At the LDA level, CaYCu4 (F-43m) (remark: without LO-TO splitting) shows a highest optical phonon frequency at Γ of 235 cm^-1.

At the PET-MAD-S 1.6 (machine-learned potential) level, LaCuSn (P63mc) (remark: doubtful: it relaxed to a cell whose proportions differ from the given one's by over 8%; without LO-TO splitting) shows a highest optical phonon frequency at Γ of 176 cm^-1.

Experiment gives TiFeO3 (R-3) a highest zone-centre phonon of 681.7 cm⁻¹ (ilmenite, 300 K, Raman spectroscopy). According to MACE-MPA-0 (machine-learned potential), ilmenite TiFeO3 (R-3) (remark: without LO-TO splitting) has a highest optical phonon frequency at Γ of 656 cm^-1.

At the r²SCAN level, LaAuZnSb2 (P3m1) (remark: without LO-TO splitting) shows a highest optical phonon frequency at Γ of 176 cm^-1.

At the HSE06 level, La2Ru2GeSi (P4mm) (at 8 GPa) (remark: without LO-TO splitting) shows a highest optical phonon frequency at Γ of 373 cm^-1.

According to PET-OMat-S (machine-learned potential), NbNi2 (Immm) (remark: without LO-TO splitting) has a highest optical phonon frequency at Γ of 228 cm^-1.

According to r²SCAN, CsBaF3 (R3c) (remark: without LO-TO splitting) has a highest optical phonon frequency at Γ of 377 cm^-1.

According to MACE-MPA-0 (machine-learned potential), BeZn2OTe2 (P63mc) (remark: without LO-TO splitting) has a highest optical phonon frequency at Γ of 825 cm^-1.

According to PET-OMat-S (machine-learned potential), Ru4Al3Ge (P4/mmm) (on the lattice of Fe4Al3Ge) (remark: without LO-TO splitting) has a highest optical phonon frequency at Γ of 417 cm^-1.

At the SevenNet-0 (machine-learned potential) level, RbKH2 (R3m) (remark: without LO-TO splitting) shows a highest optical phonon frequency at Γ of 655 cm^-1.

At the SevenNet-l3i5 (machine-learned potential) level, BaPdGe3 (I4mm) ([110] axis strained by -3%, remaining dimensions unchanged) (remark: without LO-TO splitting) shows a highest optical phonon frequency at Γ of 189 cm^-1.

At the HSE12s level, SrCoSi (P4/nmm) (remark: without LO-TO splitting) shows a highest optical phonon frequency at Γ of 412 cm^-1.

According to PET-OMat-S (machine-learned potential), ScPdP (F-43m) (remark: without LO-TO splitting) has a highest optical phonon frequency at Γ of 248 cm^-1.

At the PET-OMat-S (machine-learned potential) level, NaTlFe2S4 (C2) (remark: without LO-TO splitting) shows a highest optical phonon frequency at Γ of 425 cm^-1.

According to PBEsol, Rb2Ag2SeTe (P-6m2) (-1% biaxial strain in the (10-10) plane) (remark: without LO-TO splitting) has a highest optical phonon frequency at Γ of 169 cm^-1.

At the SG4 level, BeZnSe2 (R-3m) (remark: without LO-TO splitting) shows a highest optical phonon frequency at Γ of 370 cm^-1.

According to HSE06, RuTi3CN (Amm2) (remark: without LO-TO splitting) has a highest optical phonon frequency at Γ of 772 cm^-1.

At the PET-OMAD-S (machine-learned potential) level, PdGaSn (F-43m) (remark: without LO-TO splitting) shows a highest optical phonon frequency at Γ of 166 cm^-1.

According to SevenNet-0 (machine-learned potential), Mg3HgO4 (P-43m) (remark: without LO-TO splitting) has a highest optical phonon frequency at Γ of 473 cm^-1.

According to SevenNet-l3i5 (machine-learned potential), Ag3Si2 (R-3m) (remark: without LO-TO splitting) has a highest optical phonon frequency at Γ of 228 cm^-1.

At the PBEsol level, Ba2Pt2SnSbGe4 (Amm2) (remark: without LO-TO splitting) shows a highest optical phonon frequency at Γ of 222 cm^-1.

According to PBEsol, SrY2F8 (C2/m) (uniaxially strained by -1% along [001]) (remark: without LO-TO splitting) has a highest optical phonon frequency at Γ of 452 cm^-1.

At the r²SCAN level, Mg4Se3Te (Cm) (+1% uniaxial strain along [010], other dimensions held) (remark: without LO-TO splitting) shows a highest optical phonon frequency at Γ of 305 cm^-1.

According to r²SCAN, Ba2InPO6 (Fm-3m) (+2.25% biaxial (001) strain at constant perpendicular cell length) (remark: without LO-TO splitting) has a highest optical phonon frequency at Γ of 695 cm^-1.

According to PET-OMAD-S (machine-learned potential), LuTlS2 (R-3m) (remark: without LO-TO splitting) has a highest optical phonon frequency at Γ of 233 cm^-1.

According to PET-MAD-S 1.6 (machine-learned potential), Ca2AsH (P-3m1) (remark: without LO-TO splitting) has a highest optical phonon frequency at Γ of 519 cm^-1.

At the rVV10 level, SrIn2I4 (C2/m) (-1.6% equibiaxial strain in (010)) (remark: without LO-TO splitting) shows a highest optical phonon frequency at Γ of 134 cm^-1.

At the PBEsol level, Zr2TaSi6 (C222) (remark: without LO-TO splitting) shows a highest optical phonon frequency at Γ of 388 cm^-1.

At the HSE06 level, MgRh2PdB (P4/mmm) (remark: without LO-TO splitting) shows a highest optical phonon frequency at Γ of 537 cm^-1.

At the rVV10 level, Tl2Pb2S3 (C2/m) (+2% biaxial strain in the (001) plane, other dimensions held) (remark: without LO-TO splitting) shows a highest optical phonon frequency at Γ of 231 cm^-1.

At the PET-MAD-S 1.6 (machine-learned potential) level, Cu2GeTe3 (Imm2) (+2% biaxial (010) strain at constant perpendicular cell length) (remark: without LO-TO splitting) shows a highest optical phonon frequency at Γ of 207 cm^-1.

At the PET-OMat-S+D3(BJ) (machine-learned potential) level, Mg2Cd3S3Te2 (R3m) (+1.6% uniaxial strain along [11-20]) (remark: without LO-TO splitting) shows a highest optical phonon frequency at Γ of 369 cm^-1.